Computed values

Formula & Symmetry & Method & Remark & Result & lab value \\
\hline
Ba$_{3}$Ge$_{2}$O$_{8}$Sr & P-3m1, trigonal & DFT-r2SCAN & has imaginary modes & electronic dielectric constant 3.38; RI 1.84; birefringence 0.079; reflectivity below the band gap 0.087; α$_{e}$ 25.0 Å³ per formula unit; maximum polar-mode LO frequency ω$_{LO}$ 875 1/cm & - \\
Ge3O4 & Pbam & DFT-HSE06 & - & electronic dielectric constant 4.83; RI 2.20; birefringence 0.358; reflectivity below the band gap 0.140; α$_{e}$ 12.1 Å³ per formula unit & - \\
CuHPO4 & R-3 & r²SCAN and HSE06 & - & electronic dielectric constant 2.59; ionic dielectric constant 2.18; RI 1.61; birefringence 0.026; reflectivity below the band gap 0.054; α$_{e}$ 6.81 Å³ per formula unit & - \\
anti-Ruddlesden-Popper Ca$_{4}$OSb$_{2}$ & - & DFT-HSE06 & - & electronic dielectric constant 7.41; RI 2.72; birefringence 0.084; reflectivity below the band gap 0.214; α$_{e}$ 28.7 Å³ per formula unit & - \\
SrPbGeO4 & P212121 & DFT-r2SCAN & - & electronic dielectric constant 3.97; ionic dielectric constant 11.8; RI 1.99; birefringence 0.037; reflectivity below the band gap 0.110; α$_{e}$ 13.0 Å³ per formula unit & - \\
TaSbO5 & C2/c & DFT-r2SCAN & - & electronic dielectric constant 4.49; ionic dielectric constant 17.2; RI 2.12; birefringence 0.177; reflectivity below the band gap 0.129; α$_{e}$ 10.9 Å³ per formula unit & - \\
Nb$_{3}$Sb$_{2}$Te$_{5}$ & I-43m, cubic & DFT-HSE06 & - & electronic dielectric constant 20.2; RI 4.49; birefringence 0.000; reflectivity below the band gap 0.404; α$_{e}$ 49.9 Å³ per formula unit & - \\
Hf$_{3}$N$_{4}$ & C2/m, monoclinic & DFT-r2SCAN & - & electronic dielectric constant 8.54; ionic dielectric constant 34.3; RI 2.92; birefringence 0.280; reflectivity below the band gap 0.240; α$_{e}$ 15.7 Å³ per formula unit & - \\
O$_{4}$ScV & Cmcm, orthorhombic & DFT-HSE06 & - & electronic dielectric constant 3.81; RI 1.95; birefringence 0.049; reflectivity below the band gap 0.104; α$_{e}$ 9.01 Å³ per formula unit & - \\
Ba$_{6}$O$_{18}$PtRu$_{3}$Y$_{2}$ & P3m1, trigonal & r²SCAN and HSE06 & - & electronic dielectric constant 5.14; ionic dielectric constant 19.2; RI 2.27; birefringence 0.329; reflectivity below the band gap 0.150; α$_{e}$ 61.0 Å³ per formula unit & - \\
chalcopyrite As$_{2}$GeZn & - & DFT-r2SCAN & - & electronic dielectric constant 13.6; ionic dielectric constant 1.56; RI 3.68; birefringence 0.077; reflectivity below the band gap 0.328; α$_{e}$ 17.4 Å³ per formula unit & refractive index 3.5 (experimental value quoted from a compilation) \\
6H-perovskite Ba$_{3}$LaO$_{9}$Ru$_{2}$ & - & r²SCAN and PBEsol+U & has imaginary modes & electronic dielectric constant 6.86; RI 2.62; birefringence 0.579; reflectivity below the band gap 0.200; α$_{e}$ 36.7 Å³ per formula unit; maximum polar-mode LO frequency ω$_{LO}$ 708 1/cm & - \\
La$_{4}$O$_{12}$Ti$_{3}$ & R-3, rhombohedral & DFT-HSE06 & - & electronic dielectric constant 5.05; RI 2.25; birefringence 0.136; reflectivity below the band gap 0.148; α$_{e}$ 32.1 Å³ per formula unit & - \\
HfMnO$_{12}$S$_{3}$ & R3c, rhombohedral & DFT-HSE06 & - & electronic dielectric constant 2.46; RI 1.57; birefringence 0.002; reflectivity below the band gap 0.049; α$_{e}$ 20.2 Å³ per formula unit & - \\
Sr5Mo2N7 & P-1 & DFT-HSE06 & - & electronic dielectric constant 5.04; RI 2.25; birefringence 0.132; reflectivity below the band gap 0.147; α$_{e}$ 34.2 Å³ per formula unit & - \\
GaNiO$_{4}$Zn & C2/c, monoclinic & DFT-HSE06 & - & electronic dielectric constant 4.79; RI 2.19; birefringence 0.209; reflectivity below the band gap 0.139; α$_{e}$ 9.42 Å³ per formula unit & - \\
CaIrO$_{6}$Sr$_{2}$ & I4/m, tetragonal & DFT-HSE06 & - & electronic dielectric constant 4.84; RI 2.20; birefringence 0.009; reflectivity below the band gap 0.140; α$_{e}$ 18.4 Å³ per formula unit & - \\
C$_{5}$H$_{12}$CdCl$_{3}$N & Cc, monoclinic & DFT-HSE06 & - & electronic dielectric constant 2.73; RI 1.65; birefringence 0.045; reflectivity below the band gap 0.061; α$_{e}$ 20.1 Å³ per formula unit & - \\
AgAuF6 & R-3 & DFT-r2SCAN & - & electronic dielectric constant 10.9; ionic dielectric constant 2.40; RI 3.30; birefringence 0.127; reflectivity below the band gap 0.286; α$_{e}$ 24.7 Å³ per formula unit & - \\
Sm2MgIrO6 & P21/c & DFT-HSE06 & - & electronic dielectric constant 4.74; RI 2.18; birefringence 0.063; reflectivity below the band gap 0.137; α$_{e}$ 15.7 Å³ per formula unit & - \\
CaSe$_{3}$Sr$_{2}$ & Immm, orthorhombic & r²SCAN and r²SCAN+rVV10 & - & electronic dielectric constant 4.85; ionic dielectric constant 5.94; RI 2.20; birefringence 0.002; reflectivity below the band gap 0.141; α$_{e}$ 23.3 Å³ per formula unit & - \\
Cd$_{7}$HgTe$_{8}$ & F-43m, cubic & r²SCAN and r²SCAN+rVV10 & - & electronic dielectric constant 8.12; ionic dielectric constant 3.57; RI 2.85; birefringence 0.000; reflectivity below the band gap 0.231; α$_{e}$ 93.0 Å³ per formula unit & - \\
MnSe$_{4}$Zn$_{3}$ & I-42m, tetragonal & r²SCAN and PBEsol+U & - & electronic dielectric constant 7.05; ionic dielectric constant 2.99; RI 2.66; birefringence 0.005; reflectivity below the band gap 0.205; α$_{e}$ 29.8 Å³ per formula unit & - \\
Tl6SI4 & P4/mnc & DFT-HSE06 & - & electronic dielectric constant 6.49; RI 2.55; birefringence 0.071; reflectivity below the band gap 0.190; α$_{e}$ 61.9 Å³ per formula unit & - \\